Calculated properties

* AlBiSe2 in C2/c, at the lattice parameters of AlBiS2: PBEsol density of states within about 0.4 eV of the Fermi level 0.120 states/eV per atom, highest zone-centre vibration of the computed cell 423.8 cm⁻¹
* CuAuAgIn2 in P3m1: MACE-MPA-0 (machine-learned potential) elastic constant C44 17.74 GPa, Poisson's ratio (Hill average) 0.410, longitudinal speed of sound in a polycrystal 2.978 km/s, transverse speed of sound in a polycrystal 1.164 km/s, elastic Debye temperature 143.7 K
* InAl3As4 in Pmm2: r²SCAN+D3(BJ)-ATM calculated smallest direct gap 1.696 eV
* MgV2S2O4 in C2/m: PBEsol calculated band gap 1.26 eV
* Nb8Ag in I4/mmm, biaxially strained by +1% in the (001) plane: r2SCAN density of states within about 0.2 eV of the Fermi level 0.943 states/eV per atom, energy relative to the unstrained cell 2.623 meV/atom, mean in-plane stress, positive in tension 2.177 GPa
* SrThBr6 in R-3, -2% biaxial strain in the (0001) plane: PBEsol (remark: without LO-TO splitting) highest zone-center phonon 187 cm-1
* KRbTl2O2 in Cm: EV93 calculated smallest direct gap 1.986 eV
* K2HgSiSe4 in I-42m, uniaxial strain ∥ [001]: +2.4%, transverse dimensions constant: r2SCAN lowest optical phonon at the zone centre (negative if imaginary) 32.72 cm⁻¹, mean electronic relative permittivity 5.171, long-wavelength refractive index (mean over directions) 2.274, birefringence (extraordinary less ordinary index) 0.478
* Ga5AlN6 in P31m: PBEsol (remark: without LO-TO splitting) highest zone-center phonon 688 cm-1
* MnNi2Al3 in P4/mmm: SOGGA (remark: without LO-TO splitting) highest zone-center phonon 365 cm-1
* KInMo2O8 in P-3m1: PBEsol elastic constant C33 31.50 GPa, elastic constant C44 10.94 GPa, Poisson's ratio (Hill average) 0.283, longitudinal speed of sound in a polycrystal 3.763 km/s, transverse speed of sound in a polycrystal 2.069 km/s, elastic Debye temperature 262.8 K
* normal spinel MgAl2O4: rigid-ion Morse (force field) volume 9.4 Å³/atom [observed: volume 9.87 Å³/atom (diffraction)]